DFT results

Crystal; Symmetry; Case; Functional; Remark; Result; experimental value
Ag₂HfZn; Fm3̄m, #225; -; rVV10; -; lowest ω_opt(Γ) (< 0 if imaginary) 115.3 1/cm; -
Cu₁₀GeSn; C2/m, #12; P = 1.5 GPa; PET-OMat-S (machine-learned potential); -; lowest ω_opt(Γ) (< 0 if imaginary) 71.18 1/cm; -
calcium monoaluminate (CaAl₂O₄); Fd3̄m, #227; -; LDA; -; calculated minimum vertical band gap 4.483 eV; -
Zr2Ru; P-3m1; -; r2SCAN-L; -; N(E) within ~0.2 eV of EF 1.207 states/eV per atom; -
AlNi₃Zn₂; Cmmm, #65; -; PET-OMat-S (machine-learned potential); -; heat of formation -0.4 eV atom⁻¹; -
wurtzite InP; P63mc; -; LMBJ; -; calculated band gap 1.6 eV; InP (P63mc): band gap 1.42 eV (nanostructure, 300 K, photoluminescence)
Ta2RuCu; Cmmm; -; PBEsol; -; B0 236 GPa; -
B2 FeV; -; -3% biaxial strain parallel to (001); LDA; doubtful; lowest ω_opt(Γ) (< 0 if imaginary) 189.1 1/cm; -
chalcopyrite magnesium silicon diphosphide; -; -; r2SCAN; -; "lattice parameter along the a axis 5.713 angstrom; unit cell dimension c 10.18 angstrom; density 2.285 g cm⁻³; average nearest-neighbor distance 2.323 angstrom; mean nearest-neighbour (NN) distance of silicon for a coordination number of 4 2.250 angstrom"; a = 5.72, c = 10.11 Å, density 2.29 g/cm³ (chalcopyrite, from lattice constants)
Ag₂In; Cmcm, #63; (001)-plane biaxial strain: +1.5%, cell clamped out of plane; PBEsol; doubtful: the k-mesh, or the interpolation on it, may be too coarse; lowest ω_opt(Γ) (< 0 if imaginary) 62.29 1/cm; -
MgTe; F-43m; +2.4% uniaxial strain along [110]; HSE06; -; calculated minimum vertical band gap 3.166 eV; unstrained MgTe (zincblende, F-43m): band gap 3.4 eV (direct, low temperature)
Al₄As₄InP; R3m, #160; uniaxial [0001] strain of +1.5%; OFR2; -; "E_strain 1.969 meV atom⁻¹; uniaxial tensile stress (negative in compression) 1.905 GPa"; -
Sc2In2Se5S; Cm; on the lattice of Y2In2Se5S; r2SCAN+D3(BJ); -; calculated minimum vertical band gap 0.878 eV; -
As₄Os; C222₁, #20; -; r2SCAN; doubtful; "mean high-frequency relative permittivity 20.34; directionally averaged long-wavelength refractive index 4.511"; -
K₂NbO₄Rb; I4̄2m, #121; -; DD-r2SCANH; -; calculated band gap 7.4 eV; -
Sr2CuZnO4; P4/mmm; +2% biaxial strain in the (001) plane; LDA; -; N(E) within ~0.2 eV of EF 0.094 states/eV per atom; -